DFT results

| Compound | Space group | System | Method | Remark | Result | measured |
|---|---|---|---|---|---|---|
| MgPtCuIn | F-43m | - | WC | - | electronic density of states near the Fermi level (within about 0.4 eV) 0.315 states/eV per atom | - |
| Mg5HfAg4 | P4/mmm | - | DFT-PBEsol | - | formation enthalpy -0.15 eV per atom | - |
| Ca2YAg | P4mm | (110)-oriented surface, 10.3 Å thick | DFT-HSE06 | - | calculated energy band gap 0.00 eV | - |
| Ba2SnBi2 | Immm | (010)-oriented surface, 11.1 Å thick | r2SCAN+D3(BJ) | - | electronic density of states near the Fermi level (within about 0.2 eV) 0.541 states/eV per atom | - |
| Zn3Mo2O9 | P2_1/m | hafnium on the molybdenum site (site 2 of 2), 1-in-4 replacement | DFT-r2SCAN | doubtful | energy of substitution 1.27 eV | - |
| La2PdCu3Sn4 | C222 | Sb substituting for Sn (site 2 of 3), 1 in 12 | vdW-DF3-opt1 | doubtful: it includes the strain energy of another functional's geometry | energy of substitution 0.02 eV | - |
| CuBi | - | germanium on the bismuth site (11-fold site) in a sheet, 1-in-16 replacement | DFT-HSE06 | - | electronic density of states near the Fermi level (within about 0.4 eV) 0.269 states/eV per atom | - |
| β-silver orthomolybdate | - | - | SCAN+rVV10 | - | average volume per atom 14.1 Å3/atom | volume = 14.45 Å³/atom (298 K, diffraction) |
| Be2SeTe | I-42d | (110) surface, 9.5 Å film | DFT-HSE06 | - | average nearest-neighbor distance 2.241 Å; film thickness (nucleus to nucleus) 8.024 Å; closest atom–atom distance 2.134 Å | - |
| TiIr3 | P6_3/mmc | (10-10)-oriented surface, 9.5 Å thick | DFT-HSE06 | doubtful: it includes the strain energy of another functional's geometry | surface energy per unit area 2.92 J/m^2 | - |
| MgZn3SSe3 | P3m1 | - | DFT-r2SCAN | - | average volume per atom 22.8 Å3/atom | - |
| Sn2Si3C2Ge3 | C2 | lead on the tin site, 1-in-6 replacement | DFT-r2SCAN | - | energy of substitution 0.69 eV | - |
| HfW2RuO8 | Cmm2 | - | DFT-PBEsol | - | bulk modulus K 257 GPa | - |
| Y5PdAl4 | P4/mmm | (110)-oriented surface, 5.0 Å thick | vdW-DF2 | - | electron work function 3.41 eV | - |
| Cr4Al | - | (110) film, about 9 Å thick ({310} on the underlying cubic axes), with Mo for the outermost Cr | DFT (LDA) | - | electron work function 4.01 eV | - |
| ScSeCl | Pmmn | two-dimensional crystal, 2-layer | HISS | - | ionisation energy 6.95 eV | - |